Calculated properties

* Ge3S2Te4 (P3m1), P = 2 GPa: DFT (LDA) volume 22.9 Å³ per atom
* Mn3Ni intermetallic (Pm-3n): MEAM (force field) volume 12.3 Å³ per atom
* cerium manganese iron germanide CeMnFeGe2 (I-4m2): MACE-MPA-0 (machine-learned potential) volume 17.1 Å³ per atom
* antiperovskite Co3FeN, uniaxially strained by +1.2% along [110]: DFT (PBEsol) volume 10.1 Å³ per atom
* sodium zinc arsenide NaZn4As3 (R-3m), uniaxially strained by +0.8% along [11-20]: DFT (PBEsol) volume 19.9 Å³ per atom [expt.: unstrained NaZn4As3 (R-3m): volume 20.61 Å³/atom (200 K, diffraction)]
* silver indium telluride AgInTe2 (P3m1): DFT (r2SCAN) volume 34.4 Å³ per atom [expt.: AgInTe2 (I-42d): volume 33.02 Å³/atom (diffraction)]
* Ga3InTe2Se2 (Cm), uniaxially strained by -1% along [010]: rev-vdW-DF2 volume 29.0 Å³ per atom
* Pb4Ge3Sn (Cmm2): DFT (PBEsol) volume 33.0 Å³ per atom
* Ti2Mo5Co (Pmmm), +3% uniaxial strain along [100]: PET-OMat-S (machine-learned potential) volume 15.3 Å³ per atom
* Ti4CoCu3 (Pmm2): DFT (r2SCAN) volume 14.1 Å³ per atom
* TaWCu2Rh2 intermetallic (Imm2): DFT (r2SCAN) volume 14.0 Å³ per atom
* AlTi3C2 MAX phase, (11-20) biaxial strain, ε = -1%: DFT (r2SCAN) volume 12.5 Å³ per atom
* 4H-Ge (P63/mmc): GFN1-xTB (tight binding) volume 24.3 Å³ per atom [expt.: Ge (Fd-3m): volume 22.63 Å³/atom (298 K, diffraction)]
* Sc4FeZn (P4/mmm): hybrid DFT (HSE06) volume 19.8 Å³ per atom
* potassium nickel oxide K3NiO2 (P42/mnm): DFT (r2SCAN) volume 21.1 Å³ per atom [expt.: K3NiO2 (P41212): volume 21.34 Å³/atom (diffraction)]
* Ru6CoAl (Pm-3): DFT (PBEsol) volume 13.4 Å³ per atom
* Sr6TeS4Se (C2/m), P = 1.5 GPa: PET-OMat-S (machine-learned potential) volume 29.1 Å³ per atom
* Pb3Ge2Sn (I-4m2): OFR2 volume 33.2 Å³ per atom
* cobalt tantalum silicide Co2TaSi2 (I4/mmm), (100) biaxial strain, ε = -2.4%: SG4 volume 12.1 Å³ per atom
* COS (R3m), P = 1 GPa: DFT (LDA) volume 16.8 Å³ per atom
* rock-salt BaO (Fm-3m): hybrid DFT (HSE06) volume 21.1 Å³ per atom
* V2IrRh intermetallic (Cmmm): DFT (r2SCAN) volume 13.5 Å³ per atom
* BiSeCl (P21/m): vdW-DF2 volume 33.0 Å³ per atom
* In3B5N5As3 (P3m1): r²SCAN+rVV10 volume 12.9 Å³ per atom
* palladium silver arsenide Pd5Ag2As (I4/mmm): PET-MAD-S 1.6 (machine-learned potential) (remark: doubtful: it relaxed to a cell whose proportions differ from the given one's by over 8%) volume 15.5 Å³ per atom
* chromium arsenide CrAs2 (P63/mmc): hybrid DFT (HSE06) volume 16.5 Å³ per atom
* SnReTeS2Se (Cm), (010) biaxial strain, ε = -3%: DFT (r2SCAN) volume 23.6 Å³ per atom
* pyrite-type PbO2 (Pa-3), uniaxially strained by +1.5% along [001]: TM volume 13.2 Å³ per atom [expt.: unstrained PbO2 (P42/mnm): volume 13.87 Å³/atom (diffraction)]
* Ni7Zn intermetallic (Fm-3m): MACE-MPA-0 (machine-learned potential) volume 11.1 Å³ per atom
* TaSiC2 (P3m1), (0001) biaxial strain, ε = -1.6%: DFT (r2SCAN) volume 12.0 Å³ per atom
* WV2MoSe8 (Cm): r²SCAN+D3(BJ) volume 20.0 Å³ per atom
* FePd6Co intermetallic (P4/mmm): DFT (PBEsol) volume 13.8 Å³ per atom